formula & symmetry & system & method & remark & result & measured \\
\hline
CaNiZn & Imma & on the lattice of CaNiAu & DFT (PBEsol) & - & D(E) averaged from about 0.2 eV below to about 0.2 eV above EF 0.670 states/eV per atom; direction-averaged ωp 4.466 eV; direction-averaged ρλ 11.88 10⁻¹⁶ Ω m² & - \\
rhombohedral elemental bismuth & R3̄m & +0.8% (112̄0) biaxial strain & mBEEF & - & D(E) averaged from about 0.2 eV below to about 0.2 eV above EF 0.084 states/eV per atom; E(ε) − E(0) -0.073 meV/atom; mean in-plane stress σ∥ (positive = tensile) 0.512 GPa & - \\
Zn₂Ge₂P₃Bi & C2 & - & DFT-LDA & - & computed VBM–CBM gap 0.46 eV & - \\
Na₂NiZnO₄ & P2/m & uniaxially strained by -1.2% along [100] & DFT (PBEsol) & - & computed VBM–CBM gap 0.00 eV & - \\
ZnIn3AsTe4 & P1 & - & HISS & - & computed VBM–CBM gap 1.82 eV & - \\
AcHgO₆I & P312 & +1% (101̄0) biaxial strain & r2SCAN meta-GGA & - & c 5.173 Å; mass density 7.578 g/cm^3; mean NN distance 2.011 Å; shortest Ac–X distance (X in the first shell) 2.529 Å; longest Ac bond length in the first coordination shell 2.561 Å; out-of-plane strain normal to (101̄0) -1.109 % & - \\
BaCuInSn2 & Imm2 & - & HSE06 hybrid DFT & - & formation energy per atom -0.43 eV per atom & - \\
Ba₃Ti₂S₆ & I4/mmm & -0.5% (001) biaxial strain & HSE06 hybrid DFT & doubtful: the run may have ended in a false, metastable or unconverged electronic or spin state & net magnetic moment μ 0.06 Bohr magnetons per atom & - \\
In₂C₃N₆ & C2/m & uniaxially strained by -1.5% along [100] & HSE06 hybrid DFT & without LO-TO splitting & maximum zone-center phonon frequency (no LO-TO splitting) 2178 cm⁻¹ & - \\
Zr₃NiO & Cmcm & - & r2SCAN meta-GGA & - & volume per atom 16.0 Å^3/atom & - \\
BaSrGa₄ & F4̄3m & - & r²SCAN+D3(BJ) & - & D(E) averaged from about 0.2 eV below to about 0.2 eV above EF 0.517 states/eV per atom & - \\
Ba2AgAuP2 & P-6m2 & - & PET-OMat-S (machine-learned potential) & - & bulk modulus B 56 GPa & - \\
Ti₂InN & P6₃/mmc & - & MACE-MPA-0 (machine-learned potential) & without LO-TO splitting & maximum zone-center phonon frequency (no LO-TO splitting) 504 cm⁻¹ & - \\
In₂Al₅As₄P₃ & R3m & - & PET-OMAD-S (machine-learned potential) & - & volume per atom 23.2 Å^3/atom & - \\
PtGe2 & Fm-3m & - & DFT (PBEsol) & - & lowest optical phonon frequency at Γ (imaginary shown as negative) 165.4 cm⁻¹ & - \\
layered lithium cobaltate & R3̄m & uniaxially strained by +3.6% along [11̄00] & PET-MAD-S 1.6+D3(BJ) (machine-learned potential) & - & average κL at 300 K 21.60 W m⁻¹ K⁻¹; phonon thermal conductivity perpendicular to the c-axis at 300 K 28.94 W m⁻¹ K⁻¹; c-axis phonon thermal conductivity κph at T = 300 K 6.911 W m⁻¹ K⁻¹; orientation-averaged phonon thermal conductivity at 300 K for isotopically pure material 21.96 W m⁻¹ K⁻¹ & unstrained LiCoO2 (R-3m): thermal conductivity = 4 W/(m K) (polycrystal, 280 K, steady-state) \\